Simulation summary

Formula & Symmetry & System & Theory & Remark & Result & experiment \\
\hline
VAu & P4/nmm, #129 & at 4 GPa & MACE-MPA-0 (machine-learned potential) & - & lowest optical phonon at the zone centre (negative if imaginary) 87.07 cm⁻¹ & - \\
Y2HfAs3 & P-3m1, #164 & - & PBEsol & - & volume 22.0 Å³/atom & - \\
Hg4ZnS4Te & Imm2, #44 & - & HSE06 & - & computed band gap 0.17 eV & - \\
Ba2CaRuSe6 & I4/m, #87 & - & SevenNet-l3i5 (machine-learned potential) & - & lowest optical phonon at the zone centre (negative if imaginary) -71.80 cm⁻¹ & - \\
ZrTiPd & P4/nmm, #129 & - & HSE06 & - & bulk modulus 140 GPa & - \\
TiVAlN & P-6m2 & - & PET-MAD-S 1.6 (machine-learned potential) & - & formation energy -1.08 eV/atom & - \\
TiCu2Al3 & P4/mmm, #123 & - & vdW-DF-cx & - & formation energy -0.28 eV/atom & - \\
RbLaSnBr6 & P312, #149 & -1% biaxial strain in the (11-20) plane & PET-OMat-S (machine-learned potential) & - & energy relative to the unstrained cell 0.290 meV/atom; mean in-plane stress, positive in tension -0.105 GPa & - \\
Mo2N & I41/amd & - & HSE06 & - & lowest optical phonon at the zone centre (negative if imaginary) 46.27 cm⁻¹ & - \\
BaSr3Mg2As2P2 & Cm, #8 & - & mBEEF & - & energy of mixing from BaSr3Mg2As4 and BaSr3Mg2P4 in the Cm structure -4.840 meV/atom & - \\
BaTa2O6 & P4/mmm, #123 & - & HSE06 & - & lowest optical phonon at the zone centre (negative if imaginary) 38.48 cm⁻¹ & - \\
SrGaScS4 & P4/nbm, #125 & on the lattice of SrGaAlS4 & PBEsol & - & static dielectric constant 10.6 & - \\
löllingite (FeAs2) & - & at 8 GPa & PBEsol & without LO-TO splitting & highest zone-center phonon 371 cm-1 & - \\
K3La3S3Te2Se & Cm, #8 & - & r²SCAN & - & formation energy -2.03 eV/atom & - \\
HgCd2Se3 & Cc, #9 & - & HSE06 & - & highest zone-centre vibration of the computed cell 186.3 cm⁻¹ & - \\
Sr2CaPbTe4 & P2/m, #10 & - & HSE06 & - & computed smallest direct gap 2.803 eV & - \\
TaIrRhIn & I-4m2, #119 & on the lattice of ZrIrRhIn & HSE06 & - & computed band gap 0.00 eV & - \\
Ga5Al2PAs6 & R3m, #160 & - & r²SCAN & without LO-TO splitting & highest zone-center phonon 388 cm-1 & - \\
LaIrNi & P-6m2 & - & BLYP & doubtful: the average over energy may be far from the value at the Fermi level itself, and can even change the other way & density of states within about 0.2 eV of the Fermi level 0.644 states/eV per atom & - \\
HfSi & Cmcm, #63 & - & SevenNet-l3i5 (machine-learned potential) & - & formation energy -0.83 eV/atom & HfSi (Pnma): formation enthalpy -142 kJ/mol (298 K) \\
Sr2Si3Ge & Pmm2, #25 & - & PET-OMat-S (machine-learned potential) & - & volume 24.1 Å³/atom & - \\
Ge2Si3 & R3m, #160 & - & HSE06 & - & formation energy 0.02 eV/atom & - \\
Ga3AlNAs3 & Pm & +0.5% biaxial strain in the (001) plane & r²SCAN & without LO-TO splitting & highest zone-center phonon 512 cm-1 & - \\
TiV2Ru & F-43m & at 6 GPa & HSE06 & without LO-TO splitting & highest zone-center phonon 302 cm-1 & - \\
GaPO4 & C222_1, #20 & - & vdW-DF2 & - & volume 14.6 Å³/atom & volume 13.89 Å³/atom (diffraction) \\
Sc2Zr2Cu & I4/mmm, #139 & - & r²SCAN & - & formation energy -0.09 eV/atom & - \\
SrCaZnTe3 & Cmcm, #63 & - & r²SCAN & - & electron effective mass 0.36 m_e & - \\
FeCr2SnO6 & R3, #146 & - & PBEsol & - & lowest optical phonon at the zone centre (negative if imaginary) 167.1 cm⁻¹ & - \\
YPtAuAg & I-4m2 & - & PET-OMat-S (machine-learned potential) & without LO-TO splitting & highest zone-center phonon 181 cm-1 & - \\
Ta4CoSi & I422, #97 & - & TM & - & computed band gap 0.00 eV & - \\
Cr3Si-type Nb3Rh & - & -1% biaxial strain in the (111) plane & HSE06 & - & density of states within about 0.2 eV of the Fermi level 0.393 states/eV per atom; energy relative to the unstrained cell 3.390 meV/atom; mean in-plane stress, positive in tension -3.331 GPa & - \\
rock-salt SrO & - & - & AM05 & - & electron effective mass 0.51 m_e & electron mass 0.77 m_e (polaron, Hall mobility) \\